We ran RS-DDH on Na2LiRhH6 (P-3m1, trigonal) (-0.8% (0001) biaxial strain) and found that its calculated E_g is 5.27 eV.

We ran HISS on IrCo (Fddd) and found that its calculated E_g is 0.00 eV.

We ran HSE06 on Ta2NbSiC4 (P3m1) and found that its calculated E_g is 0.00 eV.

When Cu4P (I4/m) (on the lattice of Cu4As) is calculated with PBEsol, the calculated E_g is 0.00 eV.

We ran DD-r²SCANH on cristobalite-type PNO (I2_12_12_1, orthorhombic) ((010) in-plane biaxial strain of +2%, no out-of-plane cell relaxation) and found that its calculated E_g is 8.44 eV.

When Sr4SbBiO (I4mm, tetragonal) is calculated with LAK, the calculated E_g is 1.27 eV.

We ran HSE06 on TiAs (P4/nmm) and found that its calculated E_g is 0.00 eV. Experiment gives TiAs (P63/mmc) a band gap of 0 eV (metallic, no gap).

When YTi2Rh3 (P4/mmm, tetragonal) is calculated with HISS+SOC, the calculated E_g is 0.00 eV.

We ran PBEsol on TaNiGe2 (P4/mmm, tetragonal) and found that its calculated E_g is 0.00 eV.

When Ga4AlSb5 (Imm2, orthorhombic) (shear strain of +4.5% between the [001] and [010] directions) is calculated with MN15-L, the calculated E_g is 0.54 eV. Experiment gives Al0.2Ga0.8Sb (alloy, F-43m) a band gap of 0.94 eV (300 K, cast ingot, p-type 8.6e17 to 2.8e18 cm-3, optical).

We ran HSE06 on KNaTl2I4 (P2/m, monoclinic) (+1.5% uniaxial deformation along [100]) and found that its calculated E_g is 3.55 eV.

We ran LAK on ZrTi2PtO (I4/mcm, tetragonal) and found that its calculated E_g is 0.00 eV.

When SrPbCu2P2 (P-3m1, trigonal) (with the lattice vectors of SrPbCu2As2) is calculated with HSE06 (remark: doubtful), the calculated E_g is 0.26 eV.

When HfZrTa2Si2 (Fmm2, orthorhombic) is calculated with r²SCAN+SOC, the calculated E_g is 0.00 eV.

When BiO2 (C2/c, monoclinic) (-0.8% uniaxial deformation along [100]) is calculated with r²SCAN+rVV10, the calculated E_g is 1.62 eV. In the lab, unstrained BiO2 (C2/c) shows an optical gap of 2.0 eV (at an unstated temperature).

We ran r²SCAN0 on BeO (F-43m) and found that its calculated E_g is 9.99 eV. In the lab, BeO (P63mc) shows a band gap of 10.6 eV.